First-principles data

ordered Ba$_{0.5}$Sr$_{0.5}$LaAg$_{4}$ (space group Immm, no. 71) by PET-MAD-S 1.6 (machine-learned potential) → volume 27 Å³/atom
LuZrGe (space group P4/nmm, no. 129) by DFT-HSE06 → volume 22 Å³/atom
ordered CuGaSe$_{1.5}$S$_{0.5}$ (space group C2, no. 5), at p = 2 GPa by PET-OMat-S+D3(BJ) (machine-learned potential) → volume 20 Å³/atom
SrMgAg$_{2}$In$_{2}$ (space group P$\bar{3}$m1, no. 164) by r2SCAN+SOC → volume 25 Å³/atom
HfTaRh2 (space group P-1) by MS0 → volume 17 Å³/atom
anatase TiO$_{2}$ by DFT-PBEsol → volume 11 Å³/atom [lab value: volume 12.01 Å³/atom (diffraction)]
Ir2ZnAl (space group P4/mmm) by DFT-r2SCAN → volume 13 Å³/atom
Mg$_{2}$NiGa$_{3}$ (space group Pmm2, no. 25) by DFT-r2SCAN → volume 17 Å³/atom
NbMoPt6 (space group P-6m2) by GAM → volume 16 Å³/atom
wurtzite InN (space group P63mc) by PET-OMat-S (machine-learned potential) → volume 16 Å³/atom [lab value: volume 15.39 Å³/atom (diffraction)]
Zr$_{4}$Ta$_{4}$AgAu$_{3}$ (space group I4mm, no. 107) by DFT-HSE06 → volume 19 Å³/atom
BaAgF6 (space group R-3m) by SOGGA → volume 14 Å³/atom
HHgCl$_{3}$ (space group P$\bar{1}$, no. 2), at p = 3 GPa by r2SCAN+D3(BJ) → volume 21 Å³/atom
CaBiTe$_{3}$ (space group C2/m, no. 12) by PET-OMAD-S (machine-learned potential) (remark: doubtful: it relaxed to a cell whose proportions differ from the given one's by over 8%) → volume 39 Å³/atom
zinc blende ZnS (space group F$\bar{4}$3m, no. 216), uniaxial strain ε = +1% along [001] by DFT-r2SCAN → volume 20 Å³/atom [lab value: unstrained ZnS (F-43m): volume 20.51 Å³/atom (diffraction)]
ZrSe (space group Cmcm, no. 63) by DFT (LDA) → volume 19 Å³/atom
Na2AgAuTe2 (space group P-6m2) by DFT-PBEsol → volume 26 Å³/atom
Al5Si (space group P-62m) by revTPSS → volume 16 Å³/atom
SiO2 (space group C2) by DFT-r2SCAN → volume 15 Å³/atom [lab value: SiO2 (P3221): volume 12.56 Å³/atom (diffraction)]
TiCr$_{5}$Ga$_{2}$ (space group P$\bar{4}$m2, no. 115) by DFT-r2SCAN → volume 12 Å³/atom
HfTa3Ti6Ir2 (space group R3m) by DFT-PBEsol → volume 17 Å³/atom
HfSn$_{2}$S$_{5}$Se (space group P3m1, no. 156) by BEEF-vdW (remark: doubtful: it relaxed to a cell whose proportions differ from the given one's by over 8%) → volume 26 Å³/atom
Ba$_{2}$ZnP$_{2}$ (space group Ibam, no. 72) by DFT-r2SCAN → volume 29 Å³/atom
Pb$_{2}$MgSSe$_{2}$ (space group Imm2, no. 44) by DFT (LDA) → volume 24 Å³/atom